Computed values

C₇H₆BNO₂ [Fdd2] | HSE | calculated band-gap energy 4.50 eV
Ba₃Sr₃Sb₂P₄ [P6̄2m] | r²SCAN+rVV10 | ΔE_f -1.22 eV/atom
BaPdGe₃ [Cmcm] | r²SCAN | average volume per atom 21.8 Å³/atom
LiZn₂V₃O₈ [C2/c] | HSE | calculated band-gap energy 2.04 eV
MnS₂ [Fd3̄m] | r²SCAN | lightness (L*) 72 | redness (a*) 0.00 | CIELAB b* 6 | CIELAB chroma 6
Zr6O [P-31m] | r²SCAN | zirconium 4d density of states at the Fermi energy per eV per zirconium atom 0.59 | oxygen 2p density of states at the Fermi energy per eV per oxygen atom 0.020
MnNi₂CuN [P4/mmm] | r²SCAN | interband contribution to ε_2 at 3 eV 12 | interband contribution to ε_2 at 5 eV 9.4
Hf3CP2 [P-3m1] | r²SCAN | calculated E_g (with SOC) 0.00 eV
Mg₃Ga₁₃ [Amm2] | r²SCAN | electronic DOS at the Fermi energy 0.38 per eV per atom
Ca2GeP2 [P21/c] | r²SCAN | second-order elastic constant C44 33.2 GPa | second-order elastic constant C55 29.4 GPa | second-order elastic constant C66 32.7 GPa | second-order elastic constant C15 6.9 GPa | second-order elastic constant C25 -13.3 GPa | second-order elastic constant C35 10.6 GPa
PtAuSb [C2/m] | r²SCAN | free-carrier plasma frequency 5.33 eV | Fermi velocity v_F (rms) 8.50 ×10⁵ m/s | λ × ρ_0 15.4 ×10⁻¹⁶ Ω m² | ħω_p,min 4.55 eV | largest principal plasma frequency 6.11 eV | ρ_0λ along the best axis 12.1 ×10⁻¹⁶ Ω m²
MgCd4S5 [I-4] | r²SCAN+rVV10 | second-order elastic constant C16 8.0 GPa
K₃Ce₃PaSe₈ [R3̄m] | r²SCAN+rVV10 | nearest-neighbour Pa–Se distance 2.88 Å | nearest-neighbour Ce–Se distance 2.98 Å | nearest-neighbour K–Se distance 3.32 Å
LaGe [Pnma] | r²SCAN | Ge 4p electron count per atom (filled states) 2.7 | occupied Ge 4p band center relative to the Fermi level -2.40 eV
Tl₂Cu₃PdF₁₂ [C2] | r²SCAN+U | average volume per atom 15.7 Å³/atom
TaMnIrPt [Pmmm] | r²SCAN | bare intraband plasma frequency ħω_p 4.72 eV | smallest eigenvalue of the unscreened plasma frequency tensor 4.37 eV | opaque-surface solar absorptance α_sol 44 % | daylight transmittance of a 10 nm film 14 % | spectral width of the hyperbolic regime 0.00 eV | average interband ε₂ between 800 and 2500 nm 23
Dy4Co3Ga16 [P4/mmm] | r²SCAN | ΔE_f -0.53 eV/atom
IrIn₃ [P4₂/mnm] | r²SCAN | calculated band-gap energy 0.00 eV; vs experiment: band gap = 0 eV (metallic, no gap)
Ba₃AlSn₃ [C2/m] | r²SCAN | second-order elastic constant C46 0.4 GPa
Ag₄ZnGa₂ [Immm] | r²SCAN | nearest-neighbour Ag–Zn distance 2.74 Å | nearest-neighbour Ag–Ga distance 2.83 Å
FeCoP [P6̄2m] | r²SCAN | lightness (L*) 78 | redness (a*) 0.00 | CIELAB b* 0.00 | CIELAB chroma 0.00
C₂₀H₁₆N₂ [P2₁] | r²SCAN+rVV10 | effective mass of electrons 3.70 m_0
V9Te8 [P1] | r²SCAN | average Bader charge of V 0.81 e | average Bader charge of Te -0.91 e
Fr₂U₃S₈ [C2/m] | r²SCAN+rVV10 | formation energy relative to the convex hull 31 meV atom⁻¹ | density ρ 5.21 g cm⁻³ | formation energy with SOC -1.630 eV/atom